Simulation summary

compound	space group	system	functional	remark	result	measured
Mn2CoAu	P4/mmm	+1.8% shear strain between [110] and [001]	PBEsol	not the ground state	total magnetic moment per atom 2.20 μB/atom	-
CaF₂	Fm3̄m	under biaxial strain of +1.2% in the (001) plane	PBEsol	without LO-TO splitting	highest Γ-point phonon frequency 322 cm-1	unstrained CaF2 (fluorite, Fm-3m): highest zone-centre phonon 320 cm⁻¹ (Raman spectroscopy)
Er₄V₄In₇	I4/mmm	-	PBE	-	atomic volume 23.0 Å³ per atom	-
ordered Nb₀.₂₅Ta₀.₇₅Co₂	P3m1	-	PBE	-	density of states within about 0.4 eV of the Fermi energy 1.368 states/eV per atom	-
rocksalt BaS	-	under uniaxial strain of +2% in the [110] direction	AM05	-	energy difference ΔE with respect to the unstrained lattice 2.313 meV per atom; stress along the uniaxial loading direction (positive for tension) 1.150 GPa	-
Hf₂CSi	R3̄m	under biaxial strain of -1% in the (0001) plane	PBE	-	out-of-plane strain normal to (0001) 0.948 %	-
M-YTaO₄	-	-	PET-OMat-S (machine-learned potential)	without LO-TO splitting	highest Γ-point phonon frequency 794 cm-1	highest zone-centre phonon 825 cm⁻¹ (powder, Raman at room temperature)
tetragonal BaTiO₃	-	under biaxial strain of -2.4% in the (001) plane	HSE03	-	computed minimum direct band gap 3.850 eV	unstrained BaTiO3 (tetragonal, P4mm): smallest direct gap 3.05 eV (single crystal, 298 K, from k^2 extrapolation, optical absorption edge)
TiTaC₂	R3̄m	under biaxial strain of +3% in the (0001) plane	LAK	-	density of states within about 0.2 eV of the Fermi energy 0.277 states/eV per atom; average Fermi velocity 7.100 10⁵ m/s	-
BaSnO2	R3m	-	SevenNet-0 (machine-learned potential)	-	lowest Γ-point phonon frequency excluding acoustic modes (imaginary reported as negative) 72.85 cm-1	-
double perovskite Cs₂NaYCl₆	-	-	HSE06	-	computed energy band gap 6.60 eV	-
SrAu₂ZrSe₄	Imm2	-	PW91	-	density of states within about 0.2 eV of the Fermi energy 0.141 states/eV per atom	-
wurtzite ZnS	-	-	r2SCAN	-	a 3.804 Å; unit-cell edge length c 6.244 Å; ρ 4.135 g/cm^3; average nearest-neighbour interatomic distance 2.333 Å; minimum first-shell distance around Zn 2.333 Å; longest Zn–neighbour distance in the first coordination sphere 2.335 Å	a = 3.823, c = 6.256 Å (2H wurtzite, pure end member of linear composition fit), density 4.09 g/cm³ (wurtzite 2H, X-ray density)
C15 ZrW₂	-	-	PW91	-	atomic volume 18.8 Å³ per atom	volume 18.51 Å³/atom (diffraction)
κ-Al₂O₃	-	-	PBEsol	-	effective mass of electrons 0.37 m0	-
hexagonal-diamond Ge	-	under uniaxial strain of +3% in the [112̄0] direction	GFN1-xTB (tight binding)	-	energy difference ΔE with respect to the unstrained lattice 5.483 meV per atom; stress along the uniaxial loading direction (positive for tension) 2.203 GPa	-